TiCrRuGa in F-43m by r2SCAN => shear modulus 101 GPa, Young's modulus (Y) 256 GPa, Poisson's ratio 0.26, crystallographic density D<sub>x</sub> 7.96 g/cc, bulk modulus (K) 181 GPa, universal anisotropy factor A<sub>U</sub> 0.32
Ba<sub>8</sub>Sb<sub>4</sub>OF<sub>2</sub> in I4/mmm by r²SCAN+rVV10 => shear modulus 22.5 GPa, Young's modulus (Y) 56.9 GPa, Poisson's ratio 0.26, crystallographic density D<sub>x</sub> 5.34 g/cc, bulk modulus (K) 40.1 GPa, universal anisotropy factor A<sub>U</sub> 0.29
clinopyroxene MnCaSi<sub>2</sub>O<sub>6</sub> by r²SCAN+U => shear modulus 57.9 GPa, Young's modulus (Y) 147 GPa, Poisson's ratio 0.27, crystallographic density D<sub>x</sub> 3.55 g/cc, bulk modulus (K) 101 GPa, universal anisotropy factor A<sub>U</sub> 0.74 [experimental value: density = 3.52 g/cm³ (johannsenite), bulk modulus = 97.3 GPa (single crystal, high-pressure single-crystal X-ray diffraction)]
CuY<sub>2</sub>Ge<sub>4</sub>O<sub>12</sub> in P-1 by r2SCAN => shear modulus 43.2 GPa, Young's modulus (Y) 114 GPa, Poisson's ratio 0.31, crystallographic density D<sub>x</sub> 4.79 g/cc, bulk modulus (K) 93.0 GPa, universal anisotropy factor A<sub>U</sub> 1.1
Sr3RuN3 in Cmcm by r2SCAN => shear modulus 44.4 GPa, Young's modulus (Y) 112 GPa, Poisson's ratio 0.26, crystallographic density D<sub>x</sub> 5.25 g/cc, bulk modulus (K) 78.9 GPa, universal anisotropy factor A<sub>U</sub> 0.30
Pd2Cu2Au5 in P-1 by r2SCAN => shear modulus 36.1 GPa, Young's modulus (Y) 101 GPa, Poisson's ratio 0.40, crystallographic density D<sub>x</sub> 15.6 g/cc, bulk modulus (K) 161 GPa, universal anisotropy factor A<sub>U</sub> 1.0
Sn<sub>2</sub>K<sub>2</sub>Se<sub>5</sub> in C2/c by r²SCAN+rVV10 => shear modulus 13.0 GPa, Young's modulus (Y) 33.5 GPa, Poisson's ratio 0.28, crystallographic density D<sub>x</sub> 4.42 g/cc, bulk modulus (K) 24.7 GPa, universal anisotropy factor A<sub>U</sub> 0.73
Cr<sub>4</sub>TiHf in F-43m by r2SCAN => shear modulus 73.6 GPa, Young's modulus (Y) 197 GPa, Poisson's ratio 0.34, crystallographic density D<sub>x</sub> 8.62 g/cc, bulk modulus (K) 206 GPa, universal anisotropy factor A<sub>U</sub> 0.06
Hf<sub>2</sub>CN in R-3m by r2SCAN => shear modulus 199 GPa, Young's modulus (Y) 477 GPa, Poisson's ratio 0.20, crystallographic density D<sub>x</sub> 13.2 g/cc, bulk modulus (K) 264 GPa, universal anisotropy factor A<sub>U</sub> 0.03
ZnCu<sub>3</sub>Sc<sub>4</sub> in Pmmm by r2SCAN => shear modulus 46.0 GPa, Young's modulus (Y) 118 GPa, Poisson's ratio 0.29, crystallographic density D<sub>x</sub> 5.22 g/cc, bulk modulus (K) 92.1 GPa, universal anisotropy factor A<sub>U</sub> 0.46
Sc2GaAlC in P4/mmm by r2SCAN => shear modulus 94.6 GPa, Young's modulus (Y) 223 GPa, Poisson's ratio 0.18, crystallographic density D<sub>x</sub> 4.12 g/cc, bulk modulus (K) 116 GPa, universal anisotropy factor A<sub>U</sub> 0.16
Al<sub>6</sub>ZnPd<sub>2</sub> in C2/m by r2SCAN => shear modulus 49.6 GPa, Young's modulus (Y) 131 GPa, Poisson's ratio 0.32, crystallographic density D<sub>x</sub> 5.41 g/cc, bulk modulus (K) 121 GPa, universal anisotropy factor A<sub>U</sub> 0.66
Cs<sub>2</sub>Se<sub>3</sub> in Cmc2<sub>1</sub> by r²SCAN+rVV10 => shear modulus 7.6 GPa, Young's modulus (Y) 19.4 GPa, Poisson's ratio 0.28, crystallographic density D<sub>x</sub> 4.51 g/cc, bulk modulus (K) 14.4 GPa, universal anisotropy factor A<sub>U</sub> 0.43
Pd<sub>3</sub>Ni<sub>3</sub>Ge<sub>2</sub>Si in P-62m by r2SCAN => shear modulus 61.9 GPa, Young's modulus (Y) 167 GPa, Poisson's ratio 0.35, crystallographic density D<sub>x</sub> 9.45 g/cc, bulk modulus (K) 186 GPa, universal anisotropy factor A<sub>U</sub> 0.89
SrS<sub>4</sub>O<sub>13</sub> in C2/c by r2SCAN => shear modulus 13.1 GPa, Young's modulus (Y) 33.8 GPa, Poisson's ratio 0.29, crystallographic density D<sub>x</sub> 2.89 g/cc, bulk modulus (K) 24.3 GPa, universal anisotropy factor A<sub>U</sub> 3.1
Zn<sub>10</sub>Ag<sub>2</sub>Ca in Fmmm by r2SCAN => shear modulus 30.3 GPa, Young's modulus (Y) 80.9 GPa, Poisson's ratio 0.34, crystallographic density D<sub>x</sub> 7.17 g/cc, bulk modulus (K) 82.0 GPa, universal anisotropy factor A<sub>U</sub> 1.2
PdIrMg<sub>4</sub>Si<sub>2</sub> in P-6m2 by r2SCAN => shear modulus 68.9 GPa, Young's modulus (Y) 169 GPa, Poisson's ratio 0.23, crystallographic density D<sub>x</sub> 5.58 g/cc, bulk modulus (K) 97.6 GPa, universal anisotropy factor A<sub>U</sub> 0.27
IrNi<sub>4</sub>Ca<sub>2</sub>Ge<sub>3</sub> in P-4m2 by r2SCAN => shear modulus 37.1 GPa, Young's modulus (Y) 101 GPa, Poisson's ratio 0.36, crystallographic density D<sub>x</sub> 7.53 g/cc, bulk modulus (K) 119 GPa, universal anisotropy factor A<sub>U</sub> 0.58
YCa<sub>3</sub>S<sub>4</sub> in Cmmm by r2SCAN => shear modulus 48.5 GPa, Young's modulus (Y) 118 GPa, Poisson's ratio 0.22, crystallographic density D<sub>x</sub> 3.13 g/cc, bulk modulus (K) 70.1 GPa, universal anisotropy factor A<sub>U</sub> 0.48
Na3NpO4 in Fmmm by r2SCAN => shear modulus 41.2 GPa, Young's modulus (Y) 104 GPa, Poisson's ratio 0.26, crystallographic density D<sub>x</sub> 5.82 g/cc, bulk modulus (K) 68.3 GPa, universal anisotropy factor A<sub>U</sub> 0.66
NaNdSe2 in R-3m by r²SCAN+rVV10 => shear modulus 26.6 GPa, Young's modulus (Y) 65.6 GPa, Poisson's ratio 0.23, crystallographic density D<sub>x</sub> 5.02 g/cc, bulk modulus (K) 39.7 GPa, universal anisotropy factor A<sub>U</sub> 0.41
PtBa in Cmcm by r2SCAN => shear modulus 17.9 GPa, Young's modulus (Y) 47.7 GPa, Poisson's ratio 0.33, crystallographic density D<sub>x</sub> 9.33 g/cc, bulk modulus (K) 46.5 GPa, universal anisotropy factor A<sub>U</sub> 0.14
Al<sub>6</sub>Au<sub>3</sub>Y<sub>2</sub> in P-62m by r2SCAN => shear modulus 38.5 GPa, Young's modulus (Y) 102 GPa, Poisson's ratio 0.33, crystallographic density D<sub>x</sub> 7.13 g/cc, bulk modulus (K) 100 GPa, universal anisotropy factor A<sub>U</sub> 0.44
Ga<sub>7</sub>AgBa<sub>2</sub> in P-4m2 by r2SCAN => shear modulus 30.8 GPa, Young's modulus (Y) 77.6 GPa, Poisson's ratio 0.26, crystallographic density D<sub>x</sub> 6.40 g/cc, bulk modulus (K) 53.8 GPa, universal anisotropy factor A<sub>U</sub> 0.23
mercury hydroxyfluoride in P2<sub>1</sub>2<sub>1</sub>2<sub>1</sub> by r2SCAN => shear modulus 13.2 GPa, Young's modulus (Y) 36.1 GPa, Poisson's ratio 0.37, crystallographic density D<sub>x</sub> 7.69 g/cc, bulk modulus (K) 42.4 GPa, universal anisotropy factor A<sub>U</sub> 1.5
Ag<sub>2</sub>ScCa<sub>2</sub> in P4/mbm by r2SCAN => shear modulus 18.8 GPa, Young's modulus (Y) 49.6 GPa, Poisson's ratio 0.32, crystallographic density D<sub>x</sub> 4.34 g/cc, bulk modulus (K) 45.4 GPa, universal anisotropy factor A<sub>U</sub> 0.81
Pd<sub>2</sub>SrGe<sub>2</sub> in I4/mmm by r2SCAN => shear modulus 34.3 GPa, Young's modulus (Y) 90.6 GPa, Poisson's ratio 0.32, crystallographic density D<sub>x</sub> 7.44 g/cc, bulk modulus (K) 83.6 GPa, universal anisotropy factor A<sub>U</sub> 0.45
perovskite VMnO<sub>3</sub> by r²SCAN+U => shear modulus 97.1 GPa, Young's modulus (Y) 250 GPa, Poisson's ratio 0.29, crystallographic density D<sub>x</sub> 5.11 g/cc, bulk modulus (K) 196 GPa, universal anisotropy factor A<sub>U</sub> 0.15
AuCuPdSc in I-4m2 by r2SCAN => shear modulus 53.8 GPa, Young's modulus (Y) 144 GPa, Poisson's ratio 0.34, crystallographic density D<sub>x</sub> 10.9 g/cc, bulk modulus (K) 145 GPa, universal anisotropy factor A<sub>U</sub> 1.3
Mg<sub>5</sub>SrP<sub>4</sub> in P-3m1 by r2SCAN => shear modulus 35.0 GPa, Young's modulus (Y) 88.3 GPa, Poisson's ratio 0.26, crystallographic density D<sub>x</sub> 2.60 g/cc, bulk modulus (K) 61.7 GPa, universal anisotropy factor A<sub>U</sub> 0.64
NiLa<sub>2</sub>O<sub>4</sub> in I4/mmm by r²SCAN+U => shear modulus 78.4 GPa, Young's modulus (Y) 202 GPa, Poisson's ratio 0.29, crystallographic density D<sub>x</sub> 7.04 g/cc, bulk modulus (K) 159 GPa, universal anisotropy factor A<sub>U</sub> 0.28 [experimental value: NiLa2O4 (Fmmm): density = 7.02 g/cm³ (powder, 298 K, from literature cell parameters, X-ray density)]
HfPbS<sub>3</sub> in Pnma by r2SCAN => shear modulus 20.7 GPa, Young's modulus (Y) 51.1 GPa, Poisson's ratio 0.24, crystallographic density D<sub>x</sub> 6.59 g/cc, bulk modulus (K) 29.9 GPa, universal anisotropy factor A<sub>U</sub> 1.2 [experimental value: density = 6.84 g/cm³ (orthorhombic, X-ray density)]